| Compound | Symmetry | Case | Functional | Mean atomic volume [Å³ per atom] | measured |
|---|---|---|---|---|---|
| orthorhombic Sr3Cu2O5 | Immm, #71 | - | MACE-MPA-0 (machine-learned potential) | 14.4 | - |
| tetragonal LaAu2Ag2 | I4/mmm, #139 | - | SOGGA | 21.0 | - |
| MgCd2Zn2Te5 | Imm2 | - | DFT-PBEsol | 31.4 | - |
| tetragonal NaZnCdGaO4 | I-4, #82 | - | MACE-MPA-0 (machine-learned potential) | 14.0 | - |
| hexagonal W4C2SiGe | P-6m2, #187 | - | rSCAN | 13.0 | - |
| orthorhombic Co6Zn3Si2Ge | Cmmm, #65 | - | DFT-PBEsol | 11.0 | - |
| Cs2K2BeSb2 | R-3m | - | DFT (r2SCAN) | 46.3 | - |
| trigonal Li2HfN2 | P-3m1, #164 | - | vdW-DF2 | 10.4 | - |
| tetragonal Sc4HfZrIn2 | I4/mmm, #139 | - | MACE-MPA-0 (machine-learned potential) | 23.0 | - |
| AlNiPt2 | P4/mmm | - | optB86b-vdW | 13.6 | - |
| Hf3VN4 | P-6m2 | - | r2SCAN-L | 10.9 | - |
| hexagonal Pb3SrTa2O9 | P6_3/m, #176 | - | SevenNet-0 (machine-learned potential) | 16.6 | - |
| CIN | R3m | at 3 GPa | HSE06+D3 | 21.6 | - |
| V6Mo3Ti2Cr | Immm | - | hybrid DFT (HSE06) | 14.1 | - |
| cubic Nb6IrAl | Pm-3, #200 | - | DFT-PBEsol | 16.8 | - |
| VSCl | C2/m | - | HSE06+D3(BJ) | 17.7 | - |
| H2AlBr5 | P1 | - | r2SCAN+D4 | 27.8 | - |
| Mg3Hf2TiZr3Pd3 | Cmm2 | - | SOGGA | 18.9 | - |
| cubic Ti2RuRh | Fm-3m, #225 | - | DFT-PBEsol | 14.3 | - |
| triclinic Li2InAlSeS3 | P1, #1 | - | DFT (LDA) | 21.0 | - |
| PbGeSi8 | R3m | - | DFT-PBEsol | 21.8 | - |
| Na2NiZnO4 | P2/m | -2.4% uniaxial strain along [100] | r2SCAN+rVV10 | 9.8 | - |
| hexagonal ZrPdSn | P6_3/mmc, #194 | - | DFT (LDA) | 18.2 | ZrPdSn (F-43m): volume 21.05 Å³/atom (diffraction) |
| orthorhombic Ca2SnSe3 | Immm, #71 | - | DFT-PBEsol | 25.9 | - |
| monoclinic Pd2GeO6 | C2/m, #12 | - | LDA+U | 10.7 | - |
| orthorhombic TaTi2MoCo2 | Fmm2, #42 | - | DFT-PBEsol | 14.2 | - |
| tetragonal CaMg2Ag2 | I4/mmm, #139 | - | AM05 | 23.0 | - |
| monoclinic La2AlGe | C2, #5 | - | DFT (r2SCAN) | 28.1 | - |
| monoclinic SbSeCl | C2/m, #12 | +3% (100) biaxial strain | rVV10 | 28.9 | - |
| tetragonal GaAl2BN4 | I-4, #82 | P = 6 GPa | DFT-PBEsol | 9.2 | - |
| half-Heusler NbFeBi | - | - | DFT (LDA) | 17.6 | - |
| Sc2Te3 | C2/c | at 6 GPa | BEEF-vdW | 27.2 | Sc2Te3 (Fddd) at ambient pressure: volume 29.41 Å³/atom (298 K, diffraction) |